formula, space group, case, experiment, functional, result
lonsdaleite (C), P63/mmc, "+2% biaxial strain in the (0001) plane, other dimensions held", -, MACE-MPA-0 (machine-learned potential), "energy relative to the unstrained cell 17.60 meV/atom; mean in-plane stress, positive in tension 23.76 GPa"
MnFeB2, P2_1/m, "(001) biaxial strain, ε = -0.5%", "unstrained MnFeB2 (alloy, Pnma): saturation moment per atom 0.6816 μB (magnetometry)", DFT-PBEsol, magnetic moment 0.8 μB/atom